InGaAl₂Se₆ [R3], under uniaxial strain of +2% in the [112̄0] direction, other dimensions fixed by GW (G0W0@PBEsol) (remark: doubtful: the step to a band edge, which was taken from another method's bands, may not hold here) → calculated Eg 0.65 eV
CaMgAsI [Pmm2] by DFT-HSE06 → calculated Eg 1.82 eV
NiCuZn2 [Pmmm], +2.4% biaxial strain in the (010) plane by AM05 → calculated Eg 0.00 eV
MoPt₂Ni₂Si₄ [P3m1], lattice fixed to that of CoPt₂Ni₂Si₄ by DFT-PBE → calculated Eg 0.00 eV
MoTe₂ (molybdenum(IV) telluride), 2D slab by SCAN → calculated Eg 1.25 eV
cubic trisilicon tetranitride by PBE+D3(BJ) → calculated Eg 3.42 eV [measured: band gap 5.05 eV]
InSc4N5 [I4/m] by DFT (LDA) → calculated Eg 0.87 eV
sinoite (disilicon dinitride oxide), +3% biaxial strain parallel to (010) by DFT-HSE06 → calculated Eg 5.87 eV